How well do first-principles methods describe CeRu3B2 (P6/mmm)?

Debye temperature: experiment: 251.9 K (calorimetric, T^3 term of low-temperature specific heat) | calculated: r²SCAN 475 K
Volume: experiment: 13.19 Å³/atom (diffraction) | calculated: GGA-PBE 13.31 Å³/atom; r²SCAN 13.14 Å³/atom
Band gap: experiment: 0 eV (a metal, no gap) | calculated: r²SCAN 0.00 eV; GGA-PBE 0.00 eV